DFT results

r2SCAN gives La2MgIn (space group #225) a lightness (L*) of 80, a CIELAB red-green coordinate a* of 1, a colour coordinate b* of -5 and a CIELAB chroma of 5. r2SCAN predicts that Rb3AgNp2O9 (space group P-3m1) has an average atomic basin volume of rubidium from Bader analysis of 22.9 Å^3, an average atomic basin volume of silver from Bader analysis of 17.7 Å^3, an average atomic basin volume of neptunium from Bader analysis of 13.4 Å^3 and an average atomic basin volume of oxygen from Bader analysis of 14.5 Å^3. HSE06 gives BiSc2IrO8 (space group Cmmm) a largest sphere-integrated Ir moment magnitude of 0.88 Bohr magnetons and a largest sphere-integrated O moment magnitude of 0.19 Bohr magnetons. r2SCAN+U predicts that TlFeO3 (space group #62) has a volume per atom of 11 Å³ per atom. Measurements on it find a volume of 11.28 Å³/atom (diffraction). r2SCAN+rVV10 predicts that K3Ag2Cl6 (space group #139) has an Ag 4d partial density of states at the Fermi level per eV per Ag atom of 0.26 and a Cl 3p partial density of states at the Fermi level per eV per Cl atom of 0.12. r2SCAN shifted to the HSE06 gap predicts that Li2CaEuF8 (space group I-4) has an ordinary index no at 589 nm (E ⊥ c) of 1.28 and a refractive index at 589 nm for light polarized along c of 1.15. r2SCAN gives Ba6MgZn5 (space group #65) a reflectance (λ = 450 nm) of 62 %, a reflectance (λ = 550 nm) of 60 %, a reflectance (λ = 633 nm) of 50 % and a reflectance (λ = 650 nm) of 49 %. r2SCAN gives Sc6GeAs2Te3 (space group #12) an E_form of -1.4 eV atom⁻¹. r2SCAN+U predicts that BaCoPaO5 (space group #15) has a distance to the convex hull of 92 meV per atom, a D_calc of 6.34 g/cc and a DFT+SOC formation energy of -2.915 eV atom⁻¹. r2SCAN+rVV10 gives C16H18NO3P (space group #2) an average electron effective mass of 8.30 m₀. r2SCAN predicts that Sr4PdIn (space group #15) has a NN Sr–Pd separation of 3.19 angstrom and a NN Sr–In separation of 3.45 angstrom. r2SCAN shifted to the HSE06 gap+SOC gives SrAgBiSe3 (space group #11) a calculated onset–gap separation (E_onset − E_gap) of 0.39 eV, a direct absorption edge (α = 10 μm⁻¹) of 2.05 eV, a direct optical absorption coefficient α at λ = 589 nm of 13 per μm and a theoretical maximum power conversion efficiency of a 0.5 μm thick solar cell from direct absorption of 22.0 %. r2SCAN predicts that FeNi3Rh (space group #1) has a resistivity–mean free path product along the worst axis of 12.4 ×10⁻¹⁶ Ω m² and a transport spin polarisation of 55 %. HSE06 predicts that RbNi2F6 (space group #227) has a largest sphere-integrated Ni moment magnitude of 1.44 Bohr magnetons. r2SCAN predicts that LiNbCoGa (space group F-43m) has an electron density-of-states effective mass of 8.5 m₀, an electron effective density of states (Nc) at room temperature of 6.2e+20 cm^-3, an energy separation to the next conduction band of 0.03 eV, a mh of 0.43 m₀, a mdh* of 1.5 m₀ and an effective density of states at the valence band edge at room temperature of 4.5e+19 cm^-3. r2SCAN gives ScV6Ge6 (space group #191) a modulus of rigidity (G) of 108 GPa, a Young's modulus (Y) of 262 GPa, a Poisson ratio of 0.22, a D_calc of 6.70 g/cc, a bulk modulus under hydrostatic loading of 154 GPa and an elastic anisotropy index Aᵁ of 0.00. r2SCAN+rVV10 predicts that C30H34O2 (space group P-1) has an average electron effective mass of 15.00 m₀. r2SCAN+rVV10 predicts that C14H11CdClN4S (space group P-1) has a modulus of rigidity (G) of 3.7 GPa, a Young's modulus (Y) of 10.3 GPa, a Poisson ratio of 0.38, a D_calc of 1.93 g/cc, a bulk modulus under hydrostatic loading of 12.5 GPa and an elastic anisotropy index Aᵁ of 8.7. r2SCAN gives Rh5In4Sn (space group P4/mmm) (remark: metallic, and in good metals electrons carry most of the heat) a ratio of bulk modulus to shear modulus of 2.96, a longitudinal wave speed cL of 4.72 km s⁻¹, a transverse elastic wave velocity vt of 2.28 km s⁻¹, a vm of 2.56 km s⁻¹, a Debye temperature θD of 299 K and a minimum phonon thermal conductivity of 0.80 W/(m·K). HSE06 gives Rb2KSnF8 (space group #10) a calculated bandgap energy of 4.1 eV. r2SCAN+rVV10 gives Ba2ZnSb (space group #38) a per-atom electron population of the occupied Ba(5p) states of 6.0, a barium 5p band centre (filled states only, Fermi level at zero) of -14.35 eV, a per-atom electron population of the occupied Zn(3d) states of 10, a zinc 3d band centre (filled states only, Fermi level at zero) of -7.32 eV, a per-atom electron population of the occupied Sb(5s) states of 1.8 and an antimony 5s band centre (filled states only, Fermi level at zero) of -9.27 eV. r2SCAN gives Rb2NaHoF6 (space group #225) an avg. Bader charge (Rb) of 0.91 e, an avg. Bader charge (Na) of 0.90 e, an avg. Bader charge (Ho) of 2.31 e and an avg. Bader charge (F) of -0.84 e. r2SCAN predicts that CeAu2Al2 (space group #129) has a largest magnetic moment from the spin density integrated over an atomic sphere of 1.00 Bohr magnetons. r2SCAN gives Nb2FePd (space group #123) an average atomic basin volume of niobium from Bader analysis of 14.7 Å^3, an average atomic basin volume of iron from Bader analysis of 13.7 Å^3 and an average atomic basin volume of palladium from Bader analysis of 18.6 Å^3.